Task: estimate the r2SCAN+rVV10 result for GdTiO3 in Pnma.
Answer: bulk modulus B0 199 GPa

Q: What does HSE06+D3 give for LiSnN in P63mc?
A: The magnetic moment is 0.00 μB per atom.

Task: estimate the strained cells' levels (r2SCAN, without spin-orbit coupling) result for Al2Sr3O6 in No. 139.
Answer: deformation potential constant E1 for electrons 1.8 eV

Q: What does Boltzmann equation in r2SCAN give for Be3HgTe4 in No. 215?
A: The wave-like tunneling fraction of the lattice thermal conductivity at 300 K from the Boltzmann transport equation with r2SCAN is 1.52 %, the max-to-min anisotropy ratio of the phonon thermal conductivity at 300 K from r²SCAN BTE calculations is 1.00, the worst-direction phonon thermal conductivity kph at 300 K (Boltzmann transport, r2SCAN) is 6.60 W/mK, the mean relative spectral width of the phonon modes at 300 K from Boltzmann transport theory at the r²SCAN level is 1.02 % and the average κL (r2SCAN, 300 K) is 6.6 W/mK.

Task: estimate the r²SCAN result for Sc3Ge in No. 221.
Answer: volume per atom 20.8 A^3/atom

Task: estimate the r²SCAN result for CdPd5Sb in No. 123.
Answer: magnetic moment 0.00 μB per atom

Task: estimate the r2SCAN+U result for melilite-type CoSr2Ge2O7.
Answer: bulk modulus B0 85 GPa

Q: What does GGA-PBEsol give for the (01-15) facet of Zr2Y2N3 in No. 166?
A: The vacuum work function is 2.88 eV.

Q: What does r²SCAN give for NdOCl in No. 129?
A: The lattice thermal conductivity along the a axis at 300 K from the Boltzmann transport equation with r2SCAN is 7.78 W/mK, the b-axis lattice thermal conductivity at 300 K from the Boltzmann transport equation with r2SCAN is 7.78 W/mK, the lattice thermal conductivity along [001] at 300 K obtained by solving the BTE with r2SCAN force constants is 2.12 W/mK, the phonon mean free path at 50% cumulative lattice thermal conductivity at 300 K (BTE, r2SCAN) is 10.6 nm, the lattice contribution to the thermal conductivity at 300 K (directional average, single isotope per element, r2SCAN + BTE) is 5.98 W/mK and the Γ_4ph/Γ_total of heat-carrying phonons (r2SCAN, 300 K) is 9.7 %.

Task: estimate the Boltzmann equation in r2SCAN result for In4Ti8BN3 in No. 164 (remark: without scattering by electrons; metallic, and in good metals electrons carry most of the heat; the lattice part leaves out scattering by electrons, so may be too high).
Answer: κph anisotropy (most conductive over least conductive direction) at T = 300 K in r2SCAN 2.33, lowest directional κL at 300 K (r2SCAN) 7.54 W/mK and r2SCAN BTE lattice thermal conductivity at 300 K, averaged over x, y and z 14.21 W/mK

Task: estimate the r²SCAN result for Li3MoO4 in Pmmn (remark: without scattering by electrons or spins).
Answer: lattice thermal conductivity along the a axis at 300 K from the Boltzmann transport equation with r2SCAN 20.23 W/mK, b-axis lattice thermal conductivity at 300 K from the Boltzmann transport equation with r2SCAN 7.33 W/mK, lattice thermal conductivity along [001] at 300 K obtained by solving the BTE with r2SCAN force constants 5.69 W/mK, lattice contribution to the thermal conductivity at 300 K (directional average, single isotope per element, r2SCAN + BTE) 11.33 W/mK and κL along the highest-κ direction at 300 K (r2SCAN, BTE) 20.23 W/mK

Q: What does r²SCAN give for SnGe in No. 216?
A: The ρ is 5.52 g/cm^3, the E_hull (compound itself excluded from the hull) is 30 meV per atom, the E_coh per atom is 3.54 eV/atom and the electronic density of states at the Fermi level N(EF) is 0.00 per eV per atom.

Q: What does r²SCAN give for the (301) facet of AlCdCuTe3 in No. 20?
A: The γ_surf is 0.39 J/m².

Q: What does HSE06 with spin-orbit coupling where it matters, at 300 K give for AgLiO in No. 139?
A: The hole density-of-states effective mass (HSE06) is 2.00 m₀.

Task: estimate the r2SCAN with independent particles and r2SCANh's gap result for TiHf3Pb4O12 in No. 6 (gap: own, wavelength: 589, thickness: 500).
Answer: spread of the absorption onset energy E_onset between polarisations 0.05 eV, α at λ = 589 nm 0.00 per μm, maximum theoretical power conversion efficiency (PCE) of a solar absorber layer 500 nm thick 0.0 %, ε∞ (IPA) 5.36 and constringence 23.0

Q: What does AMSET without the carriers' screening of phonons (r2SCAN's bands fitted to HSE06's, with spin-orbit coupling) give for CuLaTeS in No. 14?
A: The AMSET-calculated hole mobility μh at 600 K is 21 cm²/(V s), the AMSET power factor S²σ at optimal hole doping at 600 K is 9.0 μW/(cm K²), the S (AMSET, p = 10¹⁹ cm⁻³, T = 600 K) is 305 uV/K, the maximum p-type thermoelectric figure of merit at 600 K (assumed κL) is 0.30, the AMSET hole mobility along the second-best axis at 600 K is 22 cm²/(V s) and the inverse hole lifetime due to polar phonons in the impurity-free crystal at 600 K is 142.8 per ps.

Q: What does r²SCAN give for the (120) facet of Mo3Ti3B4 in No. 38?
A: The vacuum work function is 4.47 eV.

Task: estimate the r2SCAN+rVV10 result for the (112) facet of BiAl2Sb in No. 115.
Answer: E_vac − E_VBM 4.78 eV

Task: estimate the r²SCAN result for the (001) facet of MgAg2SiTe4 in No. 121 (remark: may be polar).
Answer: γ_surf 0.74 J/m²

Q: What does r2SCAN+rVV10 give for CdI2-type MgBr2 in P-3m1?
A: The κL along the highest-κ direction at 300 K (r2SCAN, BTE) is 6.19 W/mK.

Q: What does phonons at Γ and the response to a field (r2SCAN+rVV10) give for Nb2Se9 in P-1?
A: The εs (AMSET input) is 12.7 and the effective polar-mode energy Epo is 12 meV.

Q: What does HSE06 give for Lu2O3 in No. 206?
A: The calculated Eg (direct) is 5.36 eV.
When Lu2O3 (Ia-3) is measured, the band gap is 5.8 eV (cubic).

Task: estimate the vdW-DF-cx result for HfGeTe in No. 129.
Answer: volume per atom 20.9 A^3/atom
Measurements on it find a volume of 21.22 Å³/atom (diffraction).

Q: What does r²SCAN give for the (101) facet of ReY2C2 in No. 62?
A: The vacuum work function is 3.31 eV.